DFT results

crystal, symmetry, functional, result, experimental value
C2 Cr3 N4 Ta3, "P3m1, trigonal", MS-B86bl, total magnetic moment per atom 0.58 Bohr magnetons per atom, -
AlB2-type VB2, "P6/mmm, hexagonal", DFT-PBEsol, mean atomic volume 7.7 Å^3/atom, "volume = 7.93 Å³/atom (295 K, diffraction)"
Co3 Mn1, "P-6m2, hexagonal", DFT (LDA), theoretical electronic band gap 0.00 eV, -
Hg1 Pb1 Te4 Zn2, "C2/m, monoclinic", DFT (r2SCAN), cell length a 14.35 angstrom; lattice parameter b 4.228 angstrom; lattice parameter c 7.292 angstrom; mass density 7.986 g/cc; average nearest-neighbor distance 2.925 angstrom; β (conventional cell) 99.70 deg, -